First-principles data

Compound; Space group; Case; Theory; Remark; Optical refractive index; Birefringence Δn; experiment
rock-salt PbSe; Fm-3m; -; PBE0; of the electrons alone, at long wavelengths; 3.93; 0.000; refractive index 4.8 (rock salt, 300 K)
NiO; Fm-3m, cubic; -; PBE+D3; "D3 may have made this false; of the electrons alone, at long wavelengths"; 4.14; 0.000; refractive index 2.37 (293 K), size of the birefringence 0.003 (at 590 nm, thin layer, single antiferromagnetic domain below Néel temperature, optic axis [111], approximate)
GdScO3; Pnma, orthorhombic; with r2SCAN cell and atomic positions; r2SCAN with independent particles and HSE06's gap, at long wavelengths; -; 2.02; 0.0459; GdScO3 (Pnma): refractive index 2.17 (film, ellipsometry at 400 nm)
yttrium gallium garnet (Y3Ga5O12); -; -; PBE+D3; of the electrons alone, at long wavelengths; 2.04; 0.000; refractive index 1.93 (single crystal, at 633 nm)
orthorhombic LiCuVO4; -; -; HSE06+D3; of the electrons alone, at long wavelengths; 2.06; 0.205; -
scheelite-type NaIO4; I41/a; -; revPBE; of the electrons alone, at long wavelengths; 1.67; 0.0446; refractive index 1.743 (H0_4, tetragonal, at 589 nm, along c)
scheelite-type PbWO4; I4_1/a, tetragonal; -; PBE+U; of the electrons alone, at long wavelengths; 2.17; 0.0627; refractive index 2.2 (single crystal, at 510 nm), size of the birefringence 0.08 (stolzite, at 589 nm)
MgTa2O6; P4_2/mnm, tetragonal; -; HSEsol; of the electrons alone, at long wavelengths; 2.10; 0.0907; refractive index 2.18 (along c, direct focusing in a polarizing microscope)